First-principles data

Calculations on Al substituting for Ni in CoNiSi (F-43m) (1 in 8) with DFT (PBEsol) yield a density of states within about 0.4 eV of the Fermi level of 1.147 states/eV per atom, a spin polarisation near the Fermi level of -48.56 % and a largest spin moment on one atom of 1.049 μB.
Calculations on LaBiPb2 (P4/mmm) with DFT-LDA (remark: doubtful) yield a density of states within about 0.4 eV of the Fermi level of 0.647 states/eV per atom.
With DFT (PBEsol), we obtain for the (11-20) surface of ScInAl2N4 (P3m1) (8.3 Å film) an ionization potential of 4.82 eV.
With HSE06+D3(BJ), we obtain for a neutral Si-on-C antisite in SnSi3C4 (P-43m) (32-atom cell) a calculated widest gap near the Fermi level of 1.425 eV and a calculated gap between filled and empty levels of 1.425 eV.
With HSE06 hybrid DFT, we obtain for a substitutional N impurity at the O site (N_O) (site 1 of 3) in orthorhombic ordered Mg₀.₈Zn₀.₂O (Immm) (1/25 substitution) a calculated widest gap near the Fermi level of 3.175 eV, a calculated gap between filled and empty levels of 1.582 eV, a net spin moment of the cell of 1 μB and a largest spin moment on one atom of 0.521 μB.
Calculations on the (111) face of antifluorite Mg₂Sn (d_slab = 11.7 Å) with PBEsol+D3(BJ) yield an electron affinity of 3.23 eV.
Calculations on a neutral vanadium-on-Mn antisite in cubic VMn (Pm-3m) (supercell of 32 atoms, under manganese-rich conditions) with DFT-LDA yield a formation energy of 1.26 eV.
With DFT (PBE), we obtain for a neutral missing S atom (v_S) in pyrargyrite (Ag₃SbS₃) (R3c) (28-atom supercell) a mean outward shift of the defect site's first shell of neighbours of -0.597 Å and a largest shift of a host atom of 0.906 Å.
Calculations on orthorhombic VCrAs₂ (Pmc2₁) with DFT (PBEsol) yield a volume of 14.1 Å³/atom.
In experiments on PbTe (Fm-3m), the ionisation energy is 4.9 eV (photoemission threshold). With optB88-vdW, we obtain for the (001) surface of rock-salt PbTe (Fm-3m) (16.1 Å film) an ionization potential of 4.88 eV.
Experiment gives SiC (cubic, F-43m) a smallest direct gap of 6.0 eV (300 K). With PBE0@PBE, we obtain for 4H-SiC a calculated smallest direct gap of 5.046 eV.
Calculations on monoclinic VSnS₃Se (P2₁/m) with PBE+D3(BJ) yield a density of states within about 0.4 eV of the Fermi level of 0.568 states/eV per atom, a spin polarisation near the Fermi level of 46.90 % and a largest spin moment on one atom of 0.833 μB.
In the lab, ZrS2 (P-3m1) shows a static permittivity of 34.5 (in the basal plane, infrared reflectivity). With DFT (PBEsol), we obtain for orthorhombic ZrS₂ (Pca2₁) (remark: doubtful) a static dielectric constant of 25.4.
With DFT-LDA, we obtain for the (11-20) face of rhombohedral ordered InP₀.₅As₀.₅ (R3m) (d_slab = 6.4 Å) (remark: doubtful: it includes the strain energy of another functional's geometry) a surface energy of 0.76 J/m2.
Calculations on rhombohedral ordered Hf₀.₅Zr₂.₅N₄ (R-3m) with DFT (PBEsol) yield a volume of 13.3 Å³/atom.
With optB86b-vdW, we obtain for rhombohedral Ti₂Pt₂GeSi (R3m) a hole mass (harmonic mean over directions) of 0.708 m_e.
With DFT (PBEsol), we obtain for monoclinic Y₂ScAlGa₄N₈ (C2/m) a hole mass (harmonic mean over directions) of 0.592 m_e and an energy of mixing from YScGa2N4 and YAlGa2N4 in the R-3m structure of 0.196 meV/atom.
Calculations on monoclinic HfTiSn₂S₈ (C2/m) with PET-OMat-S+D3(BJ) (machine-learned potential) yield a volume of 21.9 Å³/atom.
With rev-vdW-DF2, we obtain for a sheet of SnCdSSe (R3m) (1 layer) (remark: doubtful) an electron affinity of 4.74 eV.
With DFT (PBE), we obtain for a substitutional Se impurity at the Cl site (Se_Cl) in a sheet of CrOCl (12.5% Se substitution) (remark: doubtful) an electron affinity of 5.35 eV.
With RPBE, we obtain for a neutral Au interstitial in ScAu3 (P63/mmc) (24-atom cell) a density of states within about 0.4 eV of the Fermi level of 0.486 states/eV per atom.
With DFT (PBEsol), we obtain for the (001) face of monoclinic ordered TiGe₀.₅Si₁.₅ (P2/c) (d_slab = 6.4 Å) a surface energy of 2.01 J/m2.
Calculations on a sheet of Bi2Sb2STeSe4 (Pm) (1 layer) with r2SCAN+rVV10 (remark: doubtful) yield an ionization potential of 5.89 eV.
When WSSe (P3m1) is measured, the optical gap is 1.9 eV (film, 1 layer, 0 K, photoluminescence). With HSE06@PBE, we obtain for a freestanding sheet of 2H-WSSe (layer number N = 1) a calculated band gap of 2.28 eV.